Computed values

Calculations on MoN<sub>2</sub>Y [Pnma, orthorhombic] with r²SCAN+DMFT at 600 K yield a proportion of states on the magnetic ions at the poorer edge of the DMFT band gap, defined as 0 if the gap is absent or set by a broad band of 0.00 %. With r2SCAN meta-GGA, we obtain for Ca2Si [P4/nmm] a modulus of rigidity (G) of 20 GPa and a Young's modulus of 50 GPa. Calculations on the (100) surface of PbSe2 [Pa-3] with r²SCAN+rVV10 yield an ionisation energy of 4.53 eV. With r2SCAN meta-GGA, we obtain for GeN<sub>4</sub>Zr<sub>2</sub> [Pnma, orthorhombic] a magnetization M of 0.00 μB/atom. With r2SCAN meta-GGA, we obtain for TaFe7C [Cmmm] a magnetization M of 1.87 μB/atom. With r2SCAN meta-GGA, we obtain for CrHf<sub>3</sub>V<sub>8</sub> [P3m1, trigonal] a K<sub>0</sub> of 112 GPa. Calculations on MoO<sub>5</sub>V [Pmn2<sub>1</sub>, orthorhombic] with r²SCAN+rVV10 yield a largest local moment of 0.44 μB, a saturation magnetisation μ_0M_s of 0.00 T and a magnetic energy difference ΔE = E<sub>other</sub> − E<sub>FM</sub> (lowest-energy other order) of -2 meV per magnetic atom. Experimentally, MoO5V (P4/n) has an ordered moment of 0.41 μB (for V, 2 K, neutron powder diffraction). Calculations on Sb2B4O8(C2O4) [P1] with r²SCAN+rVV10 yield a magnetization M of 0.00 μB/atom. Calculations on LiRb2S6Sc3 [R-3m] with r²SCAN+rVV10 yield a D<sub>calc</sub> of 3.19 g/cc, a formation energy ΔE<sub>cp</sub> relative to the most competing phases of 20 meV atom⁻¹ and a cohesive energy of 4.86 eV/atom. With r²SCAN+rVV10, we obtain for AuCrSnTe<sub>5</sub> [Pm, monoclinic] a largest local moment of 3.23 μB, a saturation magnetisation μ_0M_s of 0.00 T, a magnitude of the spin polarisation P at the Fermi energy of 3 % and a magnetic energy difference ΔE = E<sub>other</sub> − E<sub>FM</sub> (lowest-energy other order) of -30 meV per magnetic atom. Calculations on SrCu4O3 [Pmma] with r2SCAN meta-GGA yield an average volume per atom of 12.8 Å3/atom. With r²SCAN+U, we obtain for TiO2-II [Pbcn] a D<sub>calc</sub> of 4.31 g/cc. Experiment gives it a density of 4.37 g/cm³ (srilankite). Calculations on CaS<sub>3</sub>Zr<sub>2</sub> [P6<sub>3</sub>/mmc, hexagonal] with r2SCAN meta-GGA yield a ΔE<sub>f</sub> of -1.97 eV/atom. With r2SCAN meta-GGA, we obtain for cristobalite-type BAsO4 [I-4] a ΔE<sub>f</sub> of -1.82 eV/atom. Calculations on AgCoMoSiVZn [P1, triclinic] with r2SCAN meta-GGA yield a D<sub>calc</sub> of 8.17 g/cc, a formation energy ΔE<sub>cp</sub> relative to the most competing phases of 416 meV atom⁻¹, a cohesive energy of 3.92 eV/atom and a Fermi-level density of states of 0.61 per eV per atom. Calculations on Cs2Au2Sn [I-42d] with r2SCAN meta-GGA yield an average volume per atom of 37.7 Å3/atom. With r2SCAN meta-GGA, we obtain for C<sub>2</sub>Mo<sub>7</sub> [P2<sub>1</sub>/c, monoclinic] an average volume per atom of 13.5 Å3/atom. With r2SCAN meta-GGA, we obtain for CaFeMgTe<sub>3</sub> [Cc, monoclinic] a magnetization M of 0.00 μB/atom. Calculations on O<sub>3</sub>SbV [Pnma, orthorhombic] with r²SCAN+U yield a magnetization M of 0.40 μB/atom. With r2SCAN meta-GGA, we obtain for B<sub>2</sub>Fe<sub>3</sub>Mn [Amm2, orthorhombic] a magnetization M of 1.56 μB/atom. With r²SCAN+rVV10, we obtain for F<sub>2</sub>NReSeY [P1, triclinic] a ΔE<sub>f</sub> of -2.07 eV/atom. Calculations on HgMg<sub>4</sub>O<sub>5</sub> [P2<sub>1</sub>/m, monoclinic] with r²SCAN+rVV10 yield a D<sub>calc</sub> of 5.82 g/cc, a formation energy ΔE<sub>cp</sub> relative to the most competing phases of 52 meV atom⁻¹ and a cohesive energy of 4.68 eV/atom. With r²SCAN+rVV10, we obtain for RuNF2 [C2/c] an average volume per atom of 11.4 Å3/atom. With r²SCAN+rVV10, we obtain for NiTiTe2 [Pmna] an average volume per atom of 22.7 Å3/atom.